First-principles data

At the PBEsol level, ordered Ge1.5Si1.5N4 in R-3m, #166 (ε_[1-100] = +2.4%, uniaxial) shows a unit-cell edge length a of 5.748 angstrom, a cell length c of 13.80 angstrom, a calculated density of 5.304 g/cm3, a mean NN distance of 1.845 angstrom, a minimum first-shell distance around N of 1.777 angstrom and a longest N–X distance (X = first-shell neighbor) of 2.014 angstrom.
According to PBE, Ba2O8Ti3Y in P4/mmm, #123 has a unit-cell edge length a of 3.988 angstrom, a cell length c of 11.53 angstrom, a calculated density of 5.749 g/cm3, a mean NN distance of 2.138 angstrom, a minimum first-shell distance around Ti of 1.962 angstrom and a longest Ti–X distance (X = first-shell neighbor) of 2.109 angstrom.
At the r2SCAN level, AlBiO6Pb2 in Fm-3m, #225 (at 8 GPa) shows a unit-cell edge length a of 7.879 angstrom, a calculated density of 10.13 g/cm3, a mean NN distance of 2.081 angstrom, a minimum first-shell distance around Pb of 2.787 angstrom, a longest Pb–X distance (X = first-shell neighbor) of 2.787 angstrom and a volume strain εV of -4.419 %.
At the PBE level, Al5CuIr in P-6m2, #187 shows a unit-cell edge length a of 2.877 angstrom, a cell length c of 29.77 angstrom, a calculated density of 6.079 g/cm3, a mean NN distance of 2.647 angstrom, a minimum first-shell distance around Al of 2.590 angstrom and a longest Al–X distance (X = first-shell neighbor) of 2.877 angstrom.
According to PBEsol, AlSbP2Br2 in P2/m has a unit-cell edge length a of 4.702 angstrom, a length of lattice vector b of 3.877 angstrom, a cell length c of 7.780 angstrom, a calculated density of 4.392 g/cm3, a mean NN distance of 2.463 angstrom and a conventional unit-cell parameter β of 99.00 deg.
At the r²SCAN+D3(BJ) level, HgPbTe2 in R3m, #160 (+2.4% (0001) biaxial strain) shows a unit-cell edge length a of 4.676 angstrom, a cell length c of 24.84 angstrom, a calculated density of 7.021 g/cm3, a mean NN distance of 2.918 angstrom, a minimum first-shell distance around Hg of 2.770 angstrom and a longest Hg–X distance (X = first-shell neighbor) of 3.083 angstrom.
According to PBEsol, NiSi2 in Fm-3m, #225 (at 9 GPa) has a unit-cell edge length a of 5.301 angstrom, a calculated density of 5.121 g/cm3, a mean NN distance of 2.296 angstrom, a minimum first-shell distance around Ni of 2.296 angstrom, a longest Ni–X distance (X = first-shell neighbor) of 2.296 angstrom and a volume strain εV of -4.901 %. Measurements on NiSi2 (Fm-3m) at ambient pressure find a density of 4.83 g/cm³. Measurements on NiSi2 (cubic, Fm-3m) at ambient pressure find a = 5.406 Å.
At the PBEsol level, Cd3Hg3S4Se2 in Cm, #8 shows a unit-cell edge length a of 21.88 angstrom, a length of lattice vector b of 4.205 angstrom, a cell length c of 6.845 angstrom, a calculated density of 6.461 g/cm3, a mean NN distance of 2.552 angstrom and a conventional unit-cell parameter β of 90.02 deg.
At the PBEsol level, CoCuPd in P-3m1, #164 (+0.75% (0001) biaxial strain) shows a unit-cell edge length a of 2.630 angstrom, a cell length c of 12.47 angstrom, a calculated density of 10.18 g/cm3, a mean NN distance of 2.551 angstrom, a minimum first-shell distance around Cu of 2.498 angstrom and a longest Cu–X distance (X = first-shell neighbor) of 2.633 angstrom.
According to rev-vdW-DF2, PtSSe3V in P3m1, #156 has a unit-cell edge length a of 3.599 angstrom, a cell length c of 10.76 angstrom, a calculated density of 7.087 g/cm3 and a mean NN distance of 2.481 angstrom.
According to LDA, GaSi in I-4m2, #119 has a unit-cell edge length a of 4.921 angstrom, a cell length c of 2.663 angstrom, a calculated density of 5.038 g/cm3, a mean NN distance of 2.549 angstrom and a minimum pair distance r_min around Ga sites of 2.549 angstrom.
At the PBE+D3(BJ) level, WSeTe in P63mc (+1.5% biaxial strain in the (0001) plane) shows a unit-cell edge length a of 3.438 angstrom, a cell length c of 13.16 angstrom, a calculated density of 9.627 g/cm3, a mean NN distance of 2.612 angstrom, a minimum first-shell distance around W of 2.556 angstrom and a longest W–X distance (X = first-shell neighbor) of 2.724 angstrom.
At the PBEsol level, an ultrathin sheet of Hf2Se6Ti shows a unit-cell edge length a of 6.290 angstrom, a mean NN distance of 2.583 angstrom, a z_max − z_min of the atomic positions of 3.129 angstrom, a minimum first-shell distance around Se of 2.566 angstrom and a longest Se–X distance (X = first-shell neighbor) of 2.641 angstrom.
According to PBEsol, Li3Cd in Fm-3m (-1.5% uniaxial strain along [111]) has a unit-cell edge length a of 6.547 angstrom, a calculated density of 3.154 g/cm3, a mean NN distance of 2.798 angstrom, a minimum first-shell distance around Li of 2.796 angstrom, a longest Li–X distance (X = first-shell neighbor) of 2.848 angstrom and a mean lateral strain ε_lat of 0.328 %.
At the PBE+D3(BJ) level, ordered W0.5Mo0.5STe in P3m1, #156 shows a unit-cell edge length a of 3.320 angstrom, a cell length c of 12.96 angstrom, a calculated density of 8.043 g/cm3, a mean NN distance of 2.519 angstrom, a minimum first-shell distance around Mo of 2.420 angstrom and a longest Mo–X distance (X = first-shell neighbor) of 2.707 angstrom.
At the PBE level, Ag2CuSn in P21/m, #11 (+2.4% (001) biaxial strain) shows a unit-cell edge length a of 5.086 angstrom, a length of lattice vector b of 4.772 angstrom, a cell length c of 5.961 angstrom, a calculated density of 9.137 g/cm3, a mean NN distance of 2.824 angstrom and a minimum first-shell distance around Sn of 2.791 angstrom.
At the PBE level, GeSiTi in F222, #22 (ε_[001] = -1.5%, uniaxial) shows a unit-cell edge length a of 4.957 angstrom, a length of lattice vector b of 8.481 angstrom, a cell length c of 8.569 angstrom, a calculated density of 5.479 g/cm3, a mean NN distance of 2.573 angstrom and a minimum first-shell distance around Si of 2.572 angstrom.
According to PBE, B5N2P3 in Imm2, #44 (+3% (010) biaxial strain) has a unit-cell edge length a of 3.061 angstrom, a length of lattice vector b of 14.69 angstrom, a cell length c of 4.344 angstrom, a calculated density of 2.975 g/cm3, a mean NN distance of 1.746 angstrom and a minimum first-shell distance around B of 1.597 angstrom.
At the PBEsol level, NbO4Y in P21/c, #14 (-1.5% (100) biaxial strain) shows a unit-cell edge length a of 5.874 angstrom, a length of lattice vector b of 4.881 angstrom, a cell length c of 5.677 angstrom, a calculated density of 5.344 g/cm3, a mean NN distance of 1.999 angstrom and a minimum first-shell distance around Nb of 1.938 angstrom. In the lab, unstrained NbO4Y (C2/c) shows a density of 5.52 g/cm³.
At the r2SCAN level, Ba2InSe5Y in Cmc21, #36 (-0.5% (001) biaxial strain) shows a unit-cell edge length a of 4.267 angstrom, a length of lattice vector b of 18.90 angstrom, a cell length c of 13.50 angstrom, a calculated density of 5.329 g/cm3, a mean NN distance of 2.810 angstrom and a minimum first-shell distance around Ba of 3.273 angstrom. In experiments on Ba2InSe5Y (Cmc21), a = 4.252, b = 18.74, c = 13.271 Å (153 K, diffraction, on the paper's own axes).
At the PBE level, GeO3Sn in Amm2, #38 shows a unit-cell edge length a of 4.015 angstrom, a length of lattice vector b of 5.831 angstrom, a cell length c of 5.936 angstrom, a calculated density of 5.720 g/cm3 and a mean NN distance of 1.985 angstrom.
At the PBE level, pilsenite (Bi4Te3) (-1.5% (0001) biaxial strain) shows a unit-cell edge length a of 4.441 angstrom, a cell length c of 43.74 angstrom, a calculated density of 8.124 g/cm3, a mean NN distance of 3.115 angstrom, a minimum first-shell distance around Te of 3.096 angstrom and a longest Te–X distance (X = first-shell neighbor) of 3.279 angstrom. Measurements on unstrained Bi4Te3 (R-3m) find a = 4.444 Å (powder XRD). Measurements on unstrained Bi4Te3 (pilsenite, R-3m) find a density of 8.45 g/cm³.
According to r2SCAN, Hf6N7Zr in C2/m, #12 (+0.8% (001) biaxial strain) has a unit-cell edge length a of 10.70 angstrom, a length of lattice vector b of 3.215 angstrom, a cell length c of 9.562 angstrom, a calculated density of 12.79 g/cm3, a mean NN distance of 2.246 angstrom and a minimum first-shell distance around Hf of 2.223 angstrom.
According to PBEsol, VSi5C6 in P-4m2 (+0.75% uniaxial strain along [001]) has a unit-cell edge length a of 3.089 angstrom, a cell length c of 13.32 angstrom, a calculated density of 3.441 g/cm3, a mean NN distance of 1.895 angstrom, a minimum first-shell distance around C of 1.887 angstrom and a longest C–X distance (X = first-shell neighbor) of 1.940 angstrom.
According to r2SCAN, ordered NaTa0.5Nb0.5O3 in Pmm2, #25 (at 12 GPa) has a unit-cell edge length a of 3.867 angstrom, a length of lattice vector b of 7.734 angstrom, a cell length c of 3.908 angstrom, a calculated density of 5.907 g/cm3, a mean NN distance of 2.035 angstrom and a minimum first-shell distance around O of 1.846 angstrom.
At the PBEsol level, ordered Ba0.5Sr0.5TiO3 in Fm-3m, #225 shows a unit-cell edge length a of 7.871 angstrom, a calculated density of 5.675 g/cm3 and a mean NN distance of 2.131 angstrom.
According to r2SCAN, GeSi5N8 in R-3m has a unit-cell edge length a of 5.519 angstrom, a cell length c of 13.58 angstrom, a calculated density of 4.522 g/cm3 and a mean NN distance of 1.814 angstrom.
At the PBEsol level, F6GeK2 in P-3m1, #164 (ε_[0001] = +1.5%, uniaxial) shows a unit-cell edge length a of 5.615 angstrom, a cell length c of 4.715 angstrom, a calculated density of 3.416 g/cm3, a mean NN distance of 2.046 angstrom, a minimum first-shell distance around Ge of 1.820 angstrom and a longest Ge–X distance (X = first-shell neighbor) of 1.820 angstrom. As measured, unstrained F6GeK2 (P-3m1) has a = 5.62, c = 4.65 Å (X-ray diffraction) and a density of 3.32 g/cm³.
According to PBEsol, Co6CuRhTa4 in Cm, #8 (-0.8% (100) biaxial strain) has a unit-cell edge length a of 8.426 angstrom, a length of lattice vector b of 4.723 angstrom, a cell length c of 7.603 angstrom, a calculated density of 13.65 g/cm3, a mean NN distance of 2.458 angstrom and a minimum first-shell distance around Co of 2.314 angstrom.
At the r²SCAN+D3(BJ) level, ordered In0.5Ga0.5S0.25Se0.75 in P3m1, #156 (at 1 GPa) shows a unit-cell edge length a of 3.816 angstrom, a cell length c of 16.06 angstrom, a calculated density of 5.230 g/cm3, a mean NN distance of 2.509 angstrom, a minimum first-shell distance around Se of 2.471 angstrom and a longest Se–X distance (X = first-shell neighbor) of 2.596 angstrom.
At the PBE level, FeIr3 in Pm-3m, #221 (remark: not the ground state) shows a unit-cell edge length a of 3.825 angstrom, a calculated density of 18.77 g/cm3 and a mean NN distance of 2.705 angstrom. When FeIr3 (Pm-3m) is measured, a = 3.792 Å (chengdeite) and the density is 19.3 g/cm³ (chengdeite, X-ray density).
At the PBEsol level, AgCo3 in Imm2, #44 shows a unit-cell edge length a of 2.566 angstrom, a length of lattice vector b of 17.11 angstrom, a cell length c of 4.381 angstrom, a calculated density of 9.827 g/cm3, a mean NN distance of 2.426 angstrom and a minimum first-shell distance around Ag of 2.566 angstrom.